According to r2SCAN+SOC, IrPt2 (P-3m1, trigonal) has a volume of 14.9 A^3/atom.
According to EAM (force field), W5Mo (P4/mmm) has a volume of 15.9 A^3/atom.
At the HSE06+D3(BJ) level, Ca2HFCl2 (P-4m2, tetragonal) shows a volume of 16.3 A^3/atom.
According to r²SCAN, Cu4Hg2SiGeS4Se4 (P1) has a volume of 21.2 A^3/atom.
At the SevenNet-l3i5 (machine-learned potential) level, Sc4AuGa3 (P4/mmm, tetragonal) shows a volume of 19.3 A^3/atom.
At the r²SCAN level, ZnInSn (F-43m) shows a volume of 24.1 A^3/atom.
In the lab, Ta2SnO6 (Cc) shows a volume of 12.85 Å³/atom (diffraction). According to MACE-MPA-0 (machine-learned potential), Ta2SnO6 (C2/c) has a volume of 13.4 A^3/atom.
According to r²SCAN, Ba2YO3F (P4/nmm) has a volume of 18.6 A^3/atom.
According to GGA-PBEsol, Sr2Cu2Zn (Immm, orthorhombic) has a volume of 23.6 A^3/atom.
Experimentally, MnO (Fm-3m) has a volume of 10.98 Å³/atom (diffraction). At the HSE level, manganese(II) oxide (P4_2/mmc, tetragonal) (remark: doubtful) shows a volume of 13.5 A^3/atom.
According to optPBE-vdW, NbVAu10 (C2/m, monoclinic) (remark: not the ground state) has a volume of 18.1 A^3/atom.
At the r²SCAN level, YLu3Zn4P4O4 (Pm, monoclinic) shows a volume of 16.0 A^3/atom.
According to r²SCAN, Mg2Cd4S2TeSe3 (C2, monoclinic) has a volume of 22.3 A^3/atom.
At the GGA-PBEsol level, Y6AlSb2 (P-62m, hexagonal) shows a volume of 27.2 A^3/atom.
At the MACE-MPA-0 (machine-learned potential) level, WVO4 (Pbcn, orthorhombic) (remark: not the ground state) shows a volume of 11.3 A^3/atom.
At the GGA-PBEsol level, Ta2NiAl3 (R-3m, rhombohedral) shows a volume of 14.5 A^3/atom.